PBEsol run on Sr3Zr2Se7 in I4/mmm, tetragonal finished: density of electronic states g(E) within roughly 0.4 eV on either side of the Fermi level = 0.171 states/eV per atom
LDA run on MgZnSe2 in P-6m2, hexagonal, +1% axial strain in the [0001] direction finished: average volume per atom = 22.9 Å3/atom
PET-OMat-S (machine-learned potential) run on Cr4Ga in I4/m, tetragonal finished: E_form = 0.01 eV/atom
RPA@r2SCAN run on CaGeSe2O8 in R-3m, rhombohedral finished: E_form = -1.22 eV/atom
PBEsol run on Mg2PdAl in P4/mmm finished: density of electronic states g(E) within roughly 0.2 eV on either side of the Fermi level = 0.346 states/eV per atom, avg. Fermi velocity vF = 9.116 10⁵ m/s
PET-MAD-S 1.6 (machine-learned potential) run on In2Al5Sb6As in R3m, -4.5% biaxial strain in the (0001) plane finished: average volume per atom = 28.1 Å3/atom
r2SCAN run on hafnium titanate in P-4m2, tetragonal (remark: doubtful) finished: electron effective mass = 1.19 mₑ
GFN1-xTB (tight binding) run on rock salt indium monophosphide, under biaxial strain of -0.5% in the (001) plane finished: average volume per atom = 19.9 Å3/atom; vs lab value: unstrained InP (F-43m): volume = 25.41 Å³/atom (diffraction)
PBEsol run on UFe2Ge2 in I4/mmm, tetragonal (remark: doubtful) finished: density of electronic states g(E) within roughly 0.4 eV on either side of the Fermi level = 1.602 states/eV per atom, electron spin polarization in an energy window around EF = 42.42 %, maximum site-projected spin moment = 1.351 Bohr magnetons
HSE06 run on In4SeS2 in R-3m, rhombohedral finished: calculated bandgap = 0.00 eV
PBEsol run on W3C2 in Cmcm, orthorhombic finished: average volume per atom = 11.3 Å3/atom
TM run on YGe3 in I4/mmm, tetragonal finished: density of electronic states g(E) within roughly 0.4 eV on either side of the Fermi level = 0.422 states/eV per atom